Task: estimate the r2SCAN result for the (100) facet of ZrO2 (zirconium(IV) oxide) in P4_2/nmc (5.4-Å-thick slab).
Answer: computed bandgap 3.13 eV
In the lab, bulk ZrO2 (tetragonal, P42/nmc) shows a band gap of 5.8 eV.

Q: What does LDA give for a two-dimensional structure of red mercury diiodide (3 ML)?
A: The computed bandgap is 1.26 eV.
Experimentally, bulk HgI2 (tetragonal, P42/nmc) has a band gap of 2.13 eV (298 K).

Task: estimate the HSEsol result for the (11-20) facet of aluminum gallium magnesium oxide AlGaMgO4 in R3m (6.3-Å-thick slab).
Answer: computed bandgap 4.05 eV

Q: What does PBEsol give for the (11-20) surface of CdZnTe2 in R3m (4.5 Å film)?
A: The computed bandgap is 2.28 eV.

Task: estimate the HSE06 result for BiSbSeTe2 in R3m (remark: doubtful: the step to a band edge, which was taken from another method's bands, may not hold here).
Answer: computed bandgap 0.20 eV

Task: estimate the PBEsol result for ordered Cd0.5Zn0.5Se in P3m1.
Answer: computed bandgap 0.51 eV
In experiments on Cd0.5Zn0.5Se (alloy, F-43m), the band gap is 2.1 eV (experimental value quoted from Adachi's 2009 compilation).

Q: What does HSE06@PBE give for BTaO4 in I4_1/amd?
A: The computed bandgap is 5.44 eV.

Task: estimate the r2SCAN result for the (100) surface of Fe6AlAsN2 in I-42m (7.8 Å film).
Answer: computed bandgap 0.00 eV